First-principles data

crystal, space group, case, expt., functional, calculated minimum vertical band gap [eV]
CdO₄Sc₂, P4̄2m, on the lattice of CdGa2O4, -, hybrid DFT (HSE06), 4.624
CdS₄Zn₃, P4̄m2, -, "Cd0.25Zn0.75S (alloy, P63mc): band gap = 3.2 eV (film, optical absorption)", GW (G₀W₀@r2SCAN), 3.054
tetragonal KN₃, -, "-3% uniaxial strain along [100], other dimensions held", -, GW (G₀W₀@HSE06), 7.760
AlGa₂In₂Sb₅, Imm2, -, -, GW (G₀W₀@HSE06), 0.998